DFT results

crystal  space group  system  expt.  method  volume [Å³ per atom]
CoAgCuPd  P3m1  -  -  EAM (force field)  15.6
β-HGaO2  Pmn21  +2% biaxial strain in the (001) plane  unstrained HGaO2 (Pnma): volume = 8.22 Å³/atom (293 K, diffraction)  GGA-PBEsol  8.1
Si₃GeSn₂  Imm2  +1% biaxial strain in the (001) plane  -  GGA-PBE  25.9
Hf₂Au  I4/mmm  +3% biaxial strain in the (001) plane  unstrained Hf2Au (I4/mmm): volume = 20.19 Å³/atom (diffraction)  GGA-PBE  20.9
Al₄AsSb₃  Amm2  -  -  PBE+D3(BJ)  27.6
Ta₂CN  P4/nmm  -  -  SevenNet-0 (machine-learned potential)  11.1
BaSrHf₂O₆  Pmm2  -  -  PET-OMAD-S (machine-learned potential)  14.0
hexagonal tungsten mononitride  P6̄m2  -  volume = 10.23 Å³/atom (diffraction)  PET-OMAD-S (machine-learned potential)  10.1
Cd₄SSe₂Te  P3m1  P3m1 order with 20% unlike pairs  -  GGA-PBEsol  28.8
PbSiP2  P3m1  +1.6% biaxial strain in the (0001) plane  -  SevenNet-l3i5+D3(BJ) (machine-learned potential)  25.2
Mo₂CoS₄  C2/m  -0.75% biaxial strain in the (010) plane  unstrained Mo2CoS4 (C2/m): volume = 15.82 Å³/atom (diffraction)  MACE-MPA-0 (machine-learned potential)  15.1
HfTiFe₂H₂  Amm2  -0.8% biaxial strain in the (001) plane  -  PET-OMat-S (machine-learned potential)  10.3
Hf₂TiSiO₈  I4̄m2  +1.2% uniaxial strain along [110]  -  GGA-PBEsol  11.3
half-Heusler CePtBi  -  -  -  GGA-PBEsol  25.8
Fe₂Ni₃  R3̄m  +0.75% biaxial strain in the (0001) plane  -  EAM (force field)  11.0
InGaP₂  Cm  -1% biaxial strain in the (001) plane  -  PET-OMat-S (machine-learned potential)  23.2